First-principles data

NaRa2O6Br (Fm-3m, No. 225), -1.5% biaxial strain parallel to (001) by TASK => calculated band-gap energy 2.27 eV
cubic rubidium hexafluorosilicate by HSE06 => D_calc 3.349 g/cm^3, mean nearest-neighbour distance 1.999 Å, cell length a 8.530 Å, average nearest-neighbor distance at the 12-coordinate Rb site 3.047 Å [experiment: density 3.3383 g/cm³ (293 K), a = 8.392 Å (single crystal, 100 K, single-crystal X-ray diffraction)]
PtPdAl2 (Fm-3m) by r2SCAN => average distance an electron travels between collisions at 300 K 11.78 nm
Rb2NaRhI4Br2 (C2/m, No. 12), pressure: 2 GPa by PBEsol (remark: doubtful) => ε_∞ (isotropic average) 5.232, direction-averaged n(0) 2.287